[r2SCAN+rVV10] Al2AsSe5 in P21/c, no spin: volume = 26.5 Å³ per atom
[r2SCAN+rVV10] GaSbSi in Pmn21, orthorhombic: volume = 25.3 Å³ per atom
[r2SCAN] Na2O4Ru in Fddd, orthorhombic: volume = 14.7 Å³ per atom; vs expt.: Na2O4Ru (P21/c): volume = 12.79 Å³/atom (diffraction)
[SCAN] SrCa4O5 in I4/m: volume = 14.4 Å³ per atom
[r2SCAN+rVV10] S3SbSc in Pnma, orthorhombic: volume = 21.9 Å³ per atom
[r2SCAN+rVV10] Ta2Te5 in C2/m: volume = 27.2 Å³ per atom
[r2SCAN+rVV10] La3ScAs4 in R-3m: volume = 27.0 Å³ per atom
[r2SCAN+rVV10] As2BeCdSn2 in P63mc, hexagonal: volume = 26.5 Å³ per atom
[r2SCAN+U] BCoO5Ru in P-3, trigonal: volume = 9.7 Å³ per atom
[r2SCAN+rVV10] InScSe4Zn in C2/c, monoclinic: volume = 25.8 Å³ per atom
[r2SCAN] Ag3O4PdY in P3, trigonal: volume = 13.7 Å³ per atom
[r2SCAN] RbAgSnBi2 in I-4m2: volume = 34.0 Å³ per atom
[r2SCAN+rVV10] RhS4V in Ima2, orthorhombic: volume = 17.6 Å³ per atom
[r2SCAN+rVV10] NbS3 in P21/m, monoclinic: volume = 18.6 Å³ per atom
[r2SCAN] Sc4NiZn in F-43m: volume = 19.6 Å³ per atom
[r2SCAN] Hf3BN5 in P2/m: volume = 11.5 Å³ per atom
[r2SCAN0] F18H3Li2NaTi3 in P1, triclinic: volume = 12.6 Å³ per atom
[r2SCAN] Mn2CoSi3 in P3: volume = 11.4 Å³ per atom
[r2SCAN] AuSrTa3 in Pmma, orthorhombic: volume = 23.0 Å³ per atom
[r2SCAN+rVV10] AuGeMoP3 in R3m, rhombohedral: volume = 18.7 Å³ per atom
[r2SCAN] MgSe2V in R-3m, rhombohedral: volume = 19.7 Å³ per atom
[r2SCAN] Mn3NbNi5 in R3, rhombohedral: volume = 12.3 Å³ per atom
[r2SCAN+rVV10] Co2Sc2Se5 in Cm, monoclinic: volume = 22.5 Å³ per atom
[r2SCAN] In2LiN5Si2 in Cmc21, orthorhombic: volume = 11.9 Å³ per atom
[r2SCAN] BeF6Si in R-3, rhombohedral: volume = 9.2 Å³ per atom
[r2SCAN+rVV10] BiScSe3 in Pnma, orthorhombic: volume = 26.5 Å³ per atom
[r2SCAN] Fe9Sn in C2/m, monoclinic: volume = 12.6 Å³ per atom
[HSE06] SrMn3HfN5 in Cmcm: volume = 12.5 Å³ per atom
[r2SCAN+U] FeGeLiO4 in Pc, monoclinic: volume = 13.0 Å³ per atom
[r2SCAN+rVV10] Hg2MgSe3 in Imm2, orthorhombic: volume = 27.9 Å³ per atom
[r2SCAN] spinel Cr2MnO4: volume = 10.6 Å³ per atom; vs expt.: volume = 10.72 Å³/atom (diffraction)
[r2SCAN] Ba3CaGeN4 in P212121, orthorhombic: volume = 20.7 Å³ per atom